In2 Sn1 Sr1 Zn1 (I4mm)
functional: PET-OMat-S (machine-learned potential)
elastic modulus C$_{44}$: 13.48 GPa
Poisson's ratio ν$_{H}$ in the Hill approximation: 0.366
longitudinal sound velocity v$_{l}$ (polycrystalline): 2.943 km s⁻¹
transverse acoustic velocity v$_{T}$ in polycrystalline form: 1.354 km s⁻¹
Debye temperature from elastic wave velocities: 150.3 K

Ge2 K2 O7 Pb2 (P-3)
functional: r2SCAN
elastic modulus C$_{44}$: 18.70 GPa
Poisson's ratio ν$_{H}$ in the Hill approximation: 0.268
longitudinal sound velocity v$_{l}$ (polycrystalline): 3.810 km s⁻¹
transverse acoustic velocity v$_{T}$ in polycrystalline form: 2.144 km s⁻¹
Debye temperature from elastic wave velocities: 272.6 K

Au2 Ga2 Sc1 Y1 (P-3m1)
functional: SevenNet-0 (machine-learned potential)
elastic modulus C$_{44}$: 14.48 GPa
Poisson's ratio ν$_{H}$ in the Hill approximation: 0.399
longitudinal sound velocity v$_{l}$ (polycrystalline): 3.430 km s⁻¹
transverse acoustic velocity v$_{T}$ in polycrystalline form: 1.408 km s⁻¹
Debye temperature from elastic wave velocities: 175.4 K

Ba1 Bi1 K1 (P6$_{3}$/mmc)
functional: PBEsol
elastic modulus C$_{44}$: 14.60 GPa
Poisson's ratio ν$_{H}$ in the Hill approximation: 0.255
longitudinal sound velocity v$_{l}$ (polycrystalline): 2.712 km s⁻¹
transverse acoustic velocity v$_{T}$ in polycrystalline form: 1.555 km s⁻¹
Debye temperature from elastic wave velocities: 151.3 K

Co1 Ge1 Ti1 (P6$_{3}$mc)
functional: PET-OMat-S (machine-learned potential)
elastic modulus C$_{44}$: 60.38 GPa
Poisson's ratio ν$_{H}$ in the Hill approximation: 0.321
longitudinal sound velocity v$_{l}$ (polycrystalline): 5.587 km s⁻¹
transverse acoustic velocity v$_{T}$ in polycrystalline form: 2.871 km s⁻¹
Debye temperature from elastic wave velocities: 396.2 K

CaZn2Al2 (P4/nmm)
functional: PET-OMat-S (machine-learned potential)
elastic modulus C$_{44}$: 30.38 GPa
Poisson's ratio ν$_{H}$ in the Hill approximation: 0.312
longitudinal sound velocity v$_{l}$ (polycrystalline): 4.871 km s⁻¹
transverse acoustic velocity v$_{T}$ in polycrystalline form: 2.544 km s⁻¹
Debye temperature from elastic wave velocities: 313.7 K

B1 Mg1 Mn1 Y2 (P4/mmm)
functional: MACE-MPA-0 (machine-learned potential)
elastic modulus C$_{44}$: 30.43 GPa
Poisson's ratio ν$_{H}$ in the Hill approximation: 0.233
longitudinal sound velocity v$_{l}$ (polycrystalline): 4.356 km s⁻¹
transverse acoustic velocity v$_{T}$ in polycrystalline form: 2.570 km s⁻¹
Debye temperature from elastic wave velocities: 307.4 K

Co2 Fe3 Mn3 Ni2 (P4mm)
functional: PET-OMat-S (machine-learned potential)
elastic modulus C$_{44}$: 132.9 GPa
Poisson's ratio ν$_{H}$ in the Hill approximation: 0.162

beta-cristobalite silica (I-42d)
functional: HSE06
elastic modulus C$_{44}$: 23.53 GPa
longitudinal sound velocity v$_{l}$ (polycrystalline): 5.672 km s⁻¹
transverse acoustic velocity v$_{T}$ in polycrystalline form: 3.886 km s⁻¹
Debye temperature from elastic wave velocities: 505.6 K
expt.: SiO2 (P3121): Debye temperature = 567 K (from elastic constants, from Voigt-Reuss-Hill speeds of measured elastic constants); SiO2 (amorphous): transverse speed of sound = 3764 m/s (293 K); SiO2 (amorphous, fused quartz): longitudinal speed of sound = 5.96 km/s

Pt1 S7 Te1 V3 (R3m)
functional: SevenNet-0 (machine-learned potential)
elastic modulus C$_{44}$: 19.11 GPa
ω$_{max}$(Γ) of the simulation cell: 385.4 cm-1
Poisson's ratio ν$_{H}$ in the Hill approximation: 0.328
longitudinal sound velocity v$_{l}$ (polycrystalline): 3.552 km s⁻¹
transverse acoustic velocity v$_{T}$ in polycrystalline form: 1.798 km s⁻¹
Debye temperature from elastic wave velocities: 223.1 K

Al7 Pd2 Y3 (R-3m)
functional: PET-MAD-S 1.6 (machine-learned potential)
elastic modulus C$_{44}$: 63.81 GPa
Poisson's ratio ν$_{H}$ in the Hill approximation: 0.212

Ag2 Be1 S4 Sn1 (I-4)
functional: PET-OMat-S (machine-learned potential)
elastic modulus C$_{44}$: 25.02 GPa
Poisson's ratio ν$_{H}$ in the Hill approximation: 0.344
longitudinal sound velocity v$_{l}$ (polycrystalline): 4.404 km s⁻¹
transverse acoustic velocity v$_{T}$ in polycrystalline form: 2.149 km s⁻¹
Debye temperature from elastic wave velocities: 258.1 K

Ca1 Ga4 Ti2 (I4/mmm)
functional: PET-OMat-S (machine-learned potential)
elastic modulus C$_{44}$: 48.04 GPa
Poisson's ratio ν$_{H}$ in the Hill approximation: 0.221
longitudinal sound velocity v$_{l}$ (polycrystalline): 5.157 km s⁻¹
transverse acoustic velocity v$_{T}$ in polycrystalline form: 3.087 km s⁻¹
Debye temperature from elastic wave velocities: 388.2 K

LaPdSi (P63/mmc)
functional: PET-OMat-S (machine-learned potential)
elastic modulus C$_{44}$: 20.84 GPa
Poisson's ratio ν$_{H}$ in the Hill approximation: 0.377
longitudinal sound velocity v$_{l}$ (polycrystalline): 4.148 km s⁻¹
transverse acoustic velocity v$_{T}$ in polycrystalline form: 1.841 km s⁻¹
Debye temperature from elastic wave velocities: 218.8 K

Ag2 Co3 Cu3 (P3m1)
functional: EAM (force field)
elastic modulus C$_{44}$: 31.02 GPa
Poisson's ratio ν$_{H}$ in the Hill approximation: 0.368

Nb2 Sn1 (I4/mmm)
functional: MACE-MPA-0 (machine-learned potential)
elastic modulus C$_{44}$: 78.41 GPa
Poisson's ratio ν$_{H}$ in the Hill approximation: 0.305
longitudinal sound velocity v$_{l}$ (polycrystalline): 5.485 km s⁻¹
transverse acoustic velocity v$_{T}$ in polycrystalline form: 2.905 km s⁻¹
Debye temperature from elastic wave velocities: 359.7 K